formula; space group; case; lab value; functional; remark; calculated smallest direct gap [eV]
GaAl3PAs3; Amm2; -1.5% biaxial strain in the (001) plane; -; PBEsol; -; 1.137
Ba2Zn2Sb2O; P63/mmc; -; -; AM05; -; 0.745
rhombohedral tungsten disulfide; -; -1.2% uniaxial strain along [1-100]; unstrained WS2 (3R, R3m): smallest direct gap 2.06 eV (77 K, A exciton transition energy, exciton binding not added); HSE06+D3(BJ); -; 2.443
t-zirconia; -; -1% uniaxial strain along [001]; ZrO2 (tetragonal, P42/nmc): smallest direct gap 5.87 eV (film, nanostructure, 5 nm layers in Al2O3 nanolaminate, Al2O3 absorption subtracted, optical transmission and reflection); HSE06; -; 5.773
LaPtBiO6 (lanthanum platinum bismuth oxide); P312; -; -; QSGW; -; 3.937
α-silicon nitride; P31c; +2.25% shear strain between [0001] and [11-20]; unstrained Si3N4 (P31c): optical gap 5.6 eV (powder, diffuse reflectance edge); HSE06; -; 6.158
cadmium fluoride; P3m1; -; CdF2 (Fm-3m): smallest direct gap 8.7 eV; HSE06+D3(BJ); -; 4.953
2H-molybdenum ditelluride; P63/mmc; -; smallest direct gap 1.06 eV (roughly, as the A exciton's energy, at an unstated temperature, by spectroscopic ellipsometry, on exfoliated multilayer flakes); DD-r²SCANH; -; 1.368
Ca4As2BrI; R-3m; +4.5% shear strain between [11-20] and [1-100]; -; LDA; -; 1.405
Cu2SnTe3 (copper tin telluride); Imm2; -1.6% biaxial strain in the (001) plane; -; HSE12s; doubtful; 0.437
R-niobium pentoxide; C2/m; +2% uniaxial strain along [010]; unstrained Nb2O5 (orthorhombic, Pbam): band gap 3.5 eV; HSE06; -; 4.421
O3-sodium cobalt oxide; -; +2% biaxial strain in the (0001) plane; -; HSE06; -; 4.168